First-principles data

C6H8N10O10 [P-1], -0.5% biaxial strain in the (001) plane; rVV10; volume: 9.9 Å³ per atom [measured: unstrained C6H8N10O10 (P-1): volume = 10.11 Å³/atom (173 K, diffraction)]